DFT results

HSE predicts that a freestanding sheet of Pb5SnSe6 (space group Amm2, #38) (1 layer) has a theoretical smallest direct gap of 1.713 eV. Measurements on CdSe0.6Te0.4 (hexagonal, P63mc) find a band gap of 1.55 eV (film, optical absorption). HISS gives a Cd5Se3Te2(100) slab (space group I-4m2, #119) (6.6 Å film) a theoretical smallest direct gap of 2.357 eV.